Task: estimate the optB88-vdW result for NiPS3 [C2/m].
Answer: cell volume per atom 18.6 Å^3/atom

Q: What does PET-OMat, harmonic, on a structure that the potential relaxed and DFT didn't give for B1 lanthanum monosulfide (remark: without LO-TO splitting)?
A: The top zone-centre optical mode is 251 cm^-1.

Task: estimate the DD-r²SCANH with spin-orbit coupling result for alpha-strontium metatantalate (on the r2SCAN structure).
Answer: calculated Eg^dir 5.70 eV
As measured, it has a band gap of 4.4 eV (orthorhombic).

Task: estimate the LAK result for farringtonite magnesium phosphate [P2_1/c, #14].
Answer: lattice parameter a 5.074 Å, cell length b 8.191 Å, c 8.834 Å and unit cell parameter beta 120.91 degrees
Measurements on it find a = 5.07 Å (Weissenberg photographs, on the paper's own axes).

Q: What does PBE give for Na2In2GeS6 [Cc, #9]?
A: The lattice parameter a is 12.282 Å, the cell length b is 8.050 Å and the c is 12.547 Å.
Experimentally, it has a = 12.165, b = 7.821, c = 12.236 Å (single crystal, 293 K, single-crystal X-ray diffraction, on the paper's own axes).

Q: What does HSE06+D3 give for iron orthosilicate olivine (remark: D3 may have made this false)?
A: The local spin moment on Fe is 3.47 μ_B.
In the lab, it shows an ordered moment of 4.27 μB (olivine, for Fe, 40 K, neutron powder diffraction).

Task: estimate the optB88-vdW result for Be2SiO4 [R-3].
Answer: B0 181 GPa
When Be2SiO4 (R-3) is measured, the bulk modulus is 201 GPa (phenakite, single crystal, isothermal, single-crystal XRD compression).

Task: estimate the an optimally tuned hybrid with r²SCAN's spin-orbit coupling result for CsBi3Se5 [Pnma] (on the r2SCAN+rVV10 structure).
Answer: calculated VBM–CBM gap 1.01 eV

Task: estimate the BEEF-vdW result for V4O7 [P-1].
Answer: E_form -2.35 eV/atom
When it is measured, the formation enthalpy is -2.49 eV/atom (298 K).

Task: estimate the HSE06+D3 result for Ag8GeS6 [Pna21].
Answer: E_form -0.21 eV/atom
In experiments on Ag8GeS6 (Pna21), the formation enthalpy is -288 kJ/mol (at 298 K, by electromotive force measurements).

Task: estimate the optB88-vdW result for rutile MnF2 [P42/mnm].
Answer: polycrystalline shear modulus G 26.7 GPa, E_iso 73.0 GPa, isotropic Poisson ratio ν 0.367, C11 103 GPa, C12 85.0 GPa and C13 74.9 GPa
In the lab, it shows a shear modulus of 31.65 GPa (rutile, 300 K, Hill average of single-crystal constants, pulse ultrasonic), a Poisson's ratio of 0.349 (rutile, 293 K, Hill average of single-crystal constants, pulse ultrasonic), a C11 of 101.9 GPa (295 K, average of earlier room-temperature measurements), a C12 of 79.7 GPa (295 K, average of earlier room-temperature measurements) and a C13 of 70.9 GPa (295 K, average of earlier room-temperature measurements).

Task: estimate the BEEF-vdW result for beta-triniobium octabromide.
Answer: lattice parameter a 7.209 Å and c 41.463 Å
Experiment gives it a = 7.08, c = 38.975 Å (β).

Q: What does revTPSS give for Rb3Nb2AsSe11 [Cc]?
A: The lattice parameter a is 15.140 Å, the cell length b is 13.666 Å, the c is 10.106 Å and the unit cell parameter beta is 98.24 degrees.

Task: estimate the PBEsol result for sodium [Im-3m, #229].
Answer: cell volume per atom 36.3 Å^3/atom
Experiment gives it a volume of 37.98 Å³/atom (78 K, diffraction).

Q: What does rev-vdW-DF2 give for orthorhombic beryllium silicon nitride?
A: The polycrystalline shear modulus G is 176 GPa, the E_iso is 419 GPa, the isotropic Poisson ratio ν is 0.189, the C11 is 498 GPa, the C12 is 120 GPa and the C13 is 76.0 GPa.

Task: estimate the revPBE result for LuNiSi3 [Cmmm, #65].
Answer: lattice parameter a 3.919 Å, cell length b 20.994 Å and c 3.923 Å

Task: estimate the r2SCAN result for magnesium aluminate spinel (on the r2SCAN+D4 structure).
Answer: electronic part of the relative permittivity (εel) 2.90
Measurements on it find an electronic permittivity of 3 (from n squared).

Q: What does r2SCAN give for cubanite (CuFe2S3)?
A: The E_form is -0.57 eV/atom.

Task: estimate the r²SCANh result for CsCl-type CsBr [Pm-3m].
Answer: E_form -2.05 eV/atom
In experiments on it, the formation enthalpy is -395 kJ/mol, or -2.05 eV/atom (298 K).

Q: What does LAK give for rock-salt strontium selenide?
A: The lattice parameter a is 6.326 Å.
When it is measured, a = 6.246 Å (rock salt).

Q: What does revPBE give for rhodochrosite (manganese carbonate) [R-3c, #167]?
A: The polycrystalline shear modulus G is 36.6 GPa, the E_iso is 96.0 GPa, the isotropic Poisson ratio ν is 0.313, the C11 is 168 GPa, the C12 is 74.9 GPa and the C13 is 52.3 GPa.
In the lab, MnCO3 (R-3c) shows a C11 of 224 GPa (Brillouin scattering), a C12 of 93 GPa (Brillouin scattering) and a C13 of 76 GPa (Brillouin scattering).

Task: estimate the LDA result for Na2O2 [P-62m].
Answer: calculated VBM–CBM gap 1.96 eV

Q: What does r2SCAN give for Tl3AsS4 [Pnma]?
A: The calculated VBM–CBM gap is 1.92 eV.
As measured, it has a band gap of 1.8 eV.

Task: estimate the r²SCAN0 result for antifluorite lithium telluride.
Answer: cell volume per atom 22.8 Å^3/atom
In the lab, Li2Te (Fm-3m) shows a volume of 22.93 Å³/atom (diffraction).